{"formula": "NbAsI", "sg": "No. 8", "case": "uniaxial [100] strain of -1.5%", "xc": "PBE", "cell volume per atom [A^3/atom]": 26}
{"formula": "1T-stannic selenide", "sg": "No. 164", "case": "under biaxial strain of -1.5% in the (0001) plane, other dimensions fixed", "xc": "HSE06@PBE", "computed band gap [eV]": 0.9, "measured": "unstrained SnSe2 (P-3m1): band gap = 1.03 eV"}
{"formula": "Co₂NiSi₆", "sg": "No. 164", "xc": "MACE-MPA-0 (machine-learned potential)", "formation energy [eV/atom]": -0.5}
{"formula": "Hf₃S₄Se₂", "sg": "No. 156", "xc": "optB86b-vdW", "average electron effective mass [m_0]": 0.54}
{"formula": "NaCl-type tin monoarsenide", "xc": "PET-OMAD-S (machine-learned potential)", "G_VRH [GPa]": 29.37, "Hill Young's modulus EH [GPa]": 77.20, "second-order elastic constant C11 [GPa]": 134.7, "second-order elastic constant C12 [GPa]": 36.55, "second-order elastic constant C44 [GPa]": 20.56, "ν (Hill average)": 0.314}
{"formula": "AgCrS2", "sg": "P-3m1", "case": "on the lattice of NaCrS2", "xc": "HSEsol", "maximum local spin moment [μB]": 3.109, "measured": "unstrained AgCrS2 (R3m): ordered moment = 2.66 μB (for Cr, 1.5 K, neutron powder diffraction)"}
{"formula": "CdZnS₂", "sg": "No. 115", "xc": "PBEsol", "formation energy [eV/atom]": -0.7}
{"formula": "ferrous chromite", "sg": "No. 227", "case": "biaxially strained by -1% in the (001) plane", "xc": "r²SCAN+rVV10", "computed band gap [eV]": 0.0, "measured": "unstrained FeCr2O4 (Fddd): band gap = 2.5 eV (single crystal, 10 K, optical conductivity onset from reflectivity)"}
{"formula": "InGaAlSb3", "sg": "Imm2", "case": "+0.5% uniaxial strain along [001]", "xc": "PET-MAD-S 1.6 (machine-learned potential)", "remark": "without LO-TO splitting", "ω_max(Γ) [cm^-1]": 317}
{"formula": "AlTaO4", "sg": "I-4m2", "case": "-3% biaxial strain in the (001) plane, other dimensions held", "xc": "PBE0@PBE", "computed smallest direct gap [eV]": 4.960}
{"formula": "Ba₂ZrPbO₆", "sg": "No. 123", "case": "biaxially strained by +2.4% in the (001) plane", "xc": "SevenNet-l3i5 (machine-learned potential)", "cell volume per atom [A^3/atom]": 16}
{"formula": "InGa₄Al₃Sb₈", "sg": "No. 160", "xc": "PET-MAD-S 1.6 (machine-learned potential)", "remark": "without LO-TO splitting", "ω_max(Γ) [cm^-1]": 319}
{"formula": "HfPtS2Se2", "sg": "Pm", "case": "-1% uniaxial strain along [010]", "xc": "PBE+D3(BJ)", "lattice parameter a [Å]": 5.811, "cell length b [Å]": 3.613, "c lattice constant [Å]": 5.960, "density [g/cm^3]": 7.905, "mean nearest-neighbour distance [Å]": 2.475, "shortest Hf–neighbor distance in the first coordination shell [Å]": 2.483}
{"formula": "IrCuAl₂", "sg": "No. 123", "xc": "PBEsol", "electronic DOS in a window of about ±0.2 eV centered on the Fermi energy [states/eV per atom]": 0.286}
{"formula": "BaTiO3", "sg": "Amm2", "case": "+0.75% biaxial strain in the (010) plane", "xc": "GLLB-SC", "average electron effective mass [m_0]": 0.91, "measured": "unstrained BaTiO3 (P4mm): electron mass = 6.5 m_e"}
{"formula": "La₂InAl₂Sb", "sg": "No. 44", "case": "biaxially strained by -2% in the (001) plane", "xc": "PBE", "strain energy [meV atom⁻¹]": 6.626, "direction-averaged in-plane stress σip (positive for tension) [GPa]": -1.908}
{"formula": "SnGe", "sg": "No. 194", "xc": "PBEsol", "vL (polycrystal) [km/s]": 3.251, "aggregate shear-wave velocity VS [km/s]": 1.410, "elastic Debye temperature θD [K]": 165.0}
{"formula": "IrCoSi2", "sg": "P21", "case": "+2.4% uniaxial strain along [001]", "xc": "MACE-MPA-0 (machine-learned potential)", "cell volume per atom [A^3/atom]": 12}
{"formula": "ScAlN₂", "sg": "No. 8", "xc": "RPBE", "average electron effective mass [m_0]": 0.61}
{"formula": "TaSe2", "sg": "P63/mmc", "xc": "PBE+D3(BJ)", "remark": "without LO-TO splitting", "ω_max(Γ) [cm^-1]": 271}
{"formula": "Ta2O5", "sg": "C2/m", "xc": "PBE", "reciprocal of the direction-averaged inverse hole effective mass [m_0]": 2.192}
{"formula": "PdAu", "sg": "No. 227", "xc": "PBE", "remark": "doubtful: it includes the strain energy of another functional's geometry", "formation energy [eV/atom]": -0.1}
{"formula": "Na₂HCl", "sg": "No. 166", "case": "biaxially strained by -1% in the (101̄0) plane", "xc": "PBEsol+D3(BJ)", "cell volume per atom [A^3/atom]": 17}
{"formula": "CuGe₂Zn₃O₆", "sg": "No. 99", "case": "under 1.5 GPa pressure", "xc": "rev-vdW-DF2", "cell volume per atom [A^3/atom]": 13}